formula, symmetry, system, method, remark, result, experimental value
YIn₂Ga₂Sb₅, "Immm, orthorhombic", -, GGA-PBEsol, -, volume 26.4 Å³/atom, -
SrCu₄Sn₂, "I4/mcm, tetragonal", -, r2SCAN meta-GGA, -, formation energy -0.23 eV/atom, -
ordered Sr₀.₅Ca₀.₅TiO₃, "P4/mmm, tetragonal", -, r2SCAN meta-GGA, -, density 4.520 g/cm³; mean distance to the nearest neighbour 2.096 Å; lattice constant a 3.886 Å; lattice constant c 7.769 Å; mean distance from the Ti site to its 6 nearest neighbours 1.943 Å, -
Mg₂AgGaTe₃Se, "Cm, monoclinic", Cm order with 67% unlike pairs, HSE06 hybrid DFT, -, calculated band gap 2.17 eV, -
ordered Ga₀.₅Al₀.₅As, "P3m1, trigonal", -, evGW0@PBEsol, -, calculated band gap 1.72 eV, -
InGa6P7, R3, -, GGA-PBEsol, -, formation energy -0.37 eV/atom, -
In₄Al₃N₄Sb₃, "R3m, rhombohedral", -, GGA-PBEsol, -, calculated band gap 0.00 eV, -
IrPd₂, "I4/mmm, tetragonal", on the lattice of CoPd2, PET-OMat-S (machine-learned potential), -, shear modulus (Hill average) 106.0 GPa; Young's modulus (Hill average) 284.7 GPa; elastic constant C11 439.7 GPa; elastic constant C12 195.2 GPa; elastic constant C13 266.2 GPa; elastic constant C33 371.8 GPa, -
LiAuBr2, R-3m, -, QSGW, -, calculated band gap 5.78 eV, -
EuCa₆, "R3̄, rhombohedral", "+2.4% biaxial strain in the (0001) plane, other dimensions held", HSE06 hybrid DFT, -, spin polarisation near the Fermi level 12.53 %; largest spin moment on one atom 7.322 μB, -
Co2Ga2Se5, P-3m1, -, DFT-LDA, doubtful, volume 19.1 Å³/atom, -
YTaN₂O, "Pmc2₁, orthorhombic", at 20 GPa, HSE06 hybrid DFT, -, calculated smallest direct gap 2.363 eV; hole mass (harmonic mean over directions) 0.625 m_e, "YTaN2O (alloy, Pnma) at ambient pressure: band gap = 2.1 eV (diffuse reflectance)"
ordered Cd₀.₅Hg₀.₅Se₀.₇₅S₀.₂₅, "Pm, monoclinic", -, GGA-PBEsol, -, shear modulus (Hill average) 14.79 GPa; Young's modulus (Hill average) 40.65 GPa; Poisson's ratio (Hill average) 0.374; longitudinal speed of sound in a polycrystal 3.310 km/s; transverse speed of sound in a polycrystal 1.486 km/s; elastic Debye temperature 164.9 K, -
C₂₆H₈Cl₂F₁₄N₂O₄, "P1̄, triclinic", -, DFT-LDA, -, formation energy -0.78 eV/atom, -
Cs3MoO3F3, R3, -, TM, doubtful: it includes the strain energy of another functional's geometry, formation energy -2.53 eV/atom, -
ordered Sn₀.₂Ge₀.₈S₀.₄Te₀.₆, "Cm, monoclinic", -, GGA-PBEsol, -, formation energy -0.19 eV/atom, -
Ta₆Te, "C2/c, monoclinic", -, MS1, -, calculated band gap 0.00 eV, -
Nb2CSe2, R-3m, -, MACE-MPA-0 (machine-learned potential), doubtful: it includes the strain energy of another functional's geometry, formation energy -0.77 eV/atom, -
MgV₂Se₄, "C2/m, monoclinic", -, PET-OMat-S (machine-learned potential), without LO-TO splitting, highest zone-center phonon 333 cm-1, -
MgSnPAs, "I2₁2₁2₁, orthorhombic", -, DFT-LDA, doubtful: it includes the strain energy of another functional's geometry, formation energy -0.29 eV/atom, -
Sr₂CoN₂O₈, "C2/m, monoclinic", at 4 GPa, r2SCAN meta-GGA, -, largest spin moment on one atom 2.602 μB, -
Pb₄SbAsBr₂, "I4̄m2, tetragonal", +4.5% biaxial strain in the (001) plane, GGA-PBEsol, -, volume 33.5 Å³/atom, -
Ca2Ga2O5, Ima2, -1% biaxial strain in the (001) plane, PET-OMat-S (machine-learned potential), -, "energy relative to the unstrained cell 2.076 meV/atom; mean in-plane stress, positive in tension -2.674 GPa", -
Sr₂AuAl, "Amm2, orthorhombic", -, mBEEF, -, formation energy -0.56 eV/atom, -